First-principles data

Formula, Space group, System, lab value, Theory, Result
RbSn2Br5, I4/mcm, on the r2SCAN+rVV10 structure, "optical gap = 3.08 eV (powder, 295 K, diffuse reflectance)", r²SCAN0, computed direct gap Eg^dir 4.15 eV
livingstonite (HgSb4S8), -, -, -, BEEF-vdW, unit cell dimension a 22.524 Å; lattice parameter b 4.231 Å; c lattice constant 31.005 Å; interaxial angle β 104.05 °
tetragonal PdS, -, -, volume = 17.07 Å³/atom (diffraction), AM05, average volume per atom 17 Å³ per atom
AlSb, -, -, C44 = 41.5 GPa (300 K), DFT-LDA, single-crystal elastic constant C33 84.4 GPa; single-crystal elastic constant C44 38.8 GPa; single-crystal elastic constant C66 38.8 GPa